Calculated properties

crystal, space group, system, method, remark, volume per atom [A^3/atom], measured
CoNi3Ge2Si2, Pm, -, DFT (PBE), -, 12.9, -
Co4GeSi3, R3, -1% biaxial strain in the (0001) plane, GFN1-xTB (tight binding), -, 11.5, -
rock-salt ScN, -, -, DFT (PBE), -, 11.5, volume = 10.94 Å³/atom (diffraction)
γ-CuBr, F-43m, started as I-4m2, PBE+D3(BJ), -, 22.5, volume = 23.09 Å³/atom (diffraction)
Mg14AgSb, P-6m2, +2% uniaxial strain along [0001], DFT (r2SCAN), -, 22.1, -
Ge3N4, I-43d, -, PET-MAD-S 1.6+D3(BJ) (machine-learned potential), -, 11.1, -
Fe6PtNi, P4/mmm, -, EAM (force field), doubtful: it relaxed to a cell whose proportions differ from the given one's by over 8%, 11.5, -
MgS, P63mc, -, PET-OMat-S (machine-learned potential), -, 23.1, MgS (Fm-3m): volume = 17.61 Å³/atom (diffraction)
KSn3P3, Pnma, -, DFT (PBE), -, 29.5, -
sphalerite ZnSe, -, +3% biaxial strain in the (001) plane, DFT (r2SCAN), -, 23.1, unstrained ZnSe (F-43m): volume = 22.55 Å³/atom (diffraction)
VSi, Amm2, -1% uniaxial strain along [001], DFT (PBE), -, 13.2, -
MgBi, P-6m2, +1% biaxial strain in the (0001) plane, DFT-LDA, -, 26.7, -
WMoGeSi3, P4mm, +1% biaxial strain in the (001) plane, DFT-LDA, -, 13.8, -
Ni4Si3Ge, Pm, -, GFN1-xTB (tight binding), doubtful: it relaxed to a cell whose proportions differ from the given one's by over 8%, 13.8, -
In3AlN4, P3m1, -, RPBE, -, 15.2, -
RbCd2AsSe, I-4m2, -, MACE-MPA-0 (machine-learned potential), -, 35.4, -
CaZn3O4, R3m, -, MACE-MPA-0 (machine-learned potential), -, 13.8, -
ZrCoNiSi2, I-4m2, -, DFT (PBEsol), -, 13.3, -
Fe3Ni2, P4/mmm, +1% biaxial strain in the (001) plane, PET-OMat-S (machine-learned potential), -, 11.4, -
LaAgNi, P-6m2, -, PET-OMat-S (machine-learned potential), -, 22.4, -
ZrSiC2, R3m, -0.8% uniaxial strain along [0001], DFT (PBEsol), -, 13.1, -
Nb2Cr2CN, P4mm, -1.5% uniaxial strain along [100], DFT-LDA, -, 10.9, -
Cu2Mn2AsSb, P4mm, -, DFT (PBEsol), not the ground state, 15.2, -
NaLaSn2O6, P4/mmm, -, DFT (PBEsol), -, 13.2, -